First-principles data

r2SCAN meta-GGA predicts that hcp Ag (P63/mmc) has a volume of 17.3 Å³/atom. Experimentally, it has a volume of 17.81 Å³/atom (diffraction).